Computed values

With r2SCAN+rVV10, we obtain for ZrSeTe (P3m1) (+2.4% biaxial strain in the (0001) plane) a volume of 29.3 Å³ per atom. With r2SCAN meta-GGA, we obtain for Ru7Si2O12 (C2/c, No. 15) a volume of 10.5 Å³ per atom. Calculations on BiSbSe3 (C2/m, No. 12) with HSE06+D3 yield a volume of 28.9 Å³ per atom. With GGA-PBEsol, we obtain for SnCu3Pd4 (I4/mmm, No. 139) a volume of 14.1 Å³ per atom. With GGA-PBEsol, we obtain for InB3AsSb3 (Pmm2, No. 25) a volume of 21.3 Å³ per atom. Calculations on Bi2NiO6 (P42/mnm, No. 136) (ferromagnetically ordered) with GGA-PBEsol (remark: doubtful) yield a volume of 12.6 Å³ per atom. Calculations on PtPd2Y3Li3Si3 (Cc, No. 9) with PET-OMAD-S (machine-learned potential) yield a volume of 16.4 Å³ per atom. Measurements on unstrained Y2S3 (P21/m) find a volume of 23.57 Å³/atom (293 K, diffraction). Calculations on Y2S3 (Fddd) (-1% biaxial strain in the (001) plane) with GGA-PBEsol yield a volume of 24.7 Å³ per atom. Calculations on IrNi5 (C2/m) (+1.6% uniaxial strain along [001]) with GGA-PBEsol yield a volume of 11.1 Å³ per atom. With optB88-vdW, we obtain for SrScPt2Ga2 (P-3m1) a volume of 21.0 Å³ per atom. With r2SCAN meta-GGA, we obtain for SnAgMn2Se4 (I-42m, No. 121) a volume of 27.1 Å³ per atom. With DFT-LDA, we obtain for Al2Se3S2 (Cm, No. 8) a volume of 21.7 Å³ per atom.